Computed values

formula, space group, measured, method, volume [Å³/atom]
CsCl-type CsI, Pm-3m, volume = 47.62 Å³/atom (diffraction), PBE, 50.8
α-Bi2O5Se, Aem2, "volume = 15.91 Å³/atom (293 K, diffraction)", BLYP, 18.1
orthorhombic Ba8S15Sn4, Pca2_1, -, PBE0, 29.4
K3SmGa3B12S12I, P6322, "volume = 21.05 Å³/atom (293 K, diffraction)", rVV10, 21.1
normal spinel Al2MgO4, -, volume = 9.45 Å³/atom (diffraction), revPBE+D3, 9.5
Mo, Im-3m, volume = 15.57 Å³/atom (diffraction), rVV10, 16.2
chalcopyrite As2SnZn, -, volume = 25.04 Å³/atom (diffraction), SCAN, 25.1
kesterite-type Cu2S4SnZn, -, "volume = 20.02 Å³/atom (293 K, diffraction)", r²SCAN+D4, 19.6